## (0 0 1) tetragonal FeNi2 surface [I41/amd, no. 141], film 10.5 angstroms in thickness
DFT (PBEsol) results
net spin moment: 1.38 μB/atom

## UIrSi3 [I4mm]
MS-PBEl results
net spin moment: 0.47 μB/atom
experiment: saturation moment per atom = 0.132 μB (single crystal, in a saturating field, along c, 2 K, magnetisation)

## hexagonal EuAuAs [P63/mmc, no. 194]
HISS results
net spin moment: 2.33 μB/atom
experiment: saturation moment per atom = 2.267 μB (in a saturating field, along c, 2 K, magnetisation isotherm)

## (10-11) rhombohedral Rh4Ni surface [R-3m, no. 166], film 9.2 angstroms in thickness
WC results
net spin moment: 0.18 μB/atom

## (1 0 0) orthorhombic Fe3Al2B2 surface [Cmmm, no. 65], film 7.2 angstroms in thickness
DFT (r2SCAN) results
net spin moment: 0.74 μB/atom

## (0 0 1) tetragonal Fe2Pt surface [I41/amd, no. 141], film 5.6 angstroms in thickness
DFT (r2SCAN) results
net spin moment: 2.30 μB/atom

## (0 0 1) tetragonal TmAu2 surface [I4/mmm, no. 139], film 9.0 angstroms in thickness
TASK results
net spin moment: 0.46 μB/atom

## triclinic FeN4 (iron tetranitride) [P-1, no. 2]
DFT (PBEsol) results
net spin moment: 0.02 μB/atom